{"formula": "Heusler Co2MnSi", "xc": "DFT (r2SCAN)", "calculated bandgap energy [eV]": 0.00, "experimental value": "band gap = 0 eV (full-Heusler, metallic, no gap)"}
{"formula": "CsTlF3", "sg": "Fm-3m", "xc": "hybrid DFT (HSE06)", "calculated bandgap energy [eV]": 3.19}
{"formula": "Cs2NaAuO2", "sg": "Ibam, no. 72", "xc": "hybrid DFT (HSE06)", "calculated bandgap energy [eV]": 1.57}
{"formula": "YB2C2", "sg": "P4/mbm", "xc": "r²SCAN+rVV10", "calculated bandgap energy [eV]": 0.00, "experimental value": "band gap = 0 eV (a metal, no gap)"}
{"formula": "Hg2NbCl7", "sg": "I-4m2, no. 119", "xc": "hybrid DFT (HSE06)", "calculated bandgap energy [eV]": 1.69}
{"formula": "RbNbO3 (rubidium niobate)", "sg": "P-1, no. 2", "xc": "hybrid DFT (HSE06)", "calculated bandgap energy [eV]": 5.07}
{"formula": "RbTl2TaSe4", "sg": "I-42m, no. 121", "xc": "hybrid DFT (HSE06)", "calculated bandgap energy [eV]": 2.90}
{"formula": "double perovskite Ba2CdTeO6", "xc": "hybrid DFT (HSE06)", "calculated bandgap energy [eV]": 2.97, "experimental value": "Ba2CdTeO6 (I4/m): band gap = 3.3 eV (powder, diffuse reflectance)"}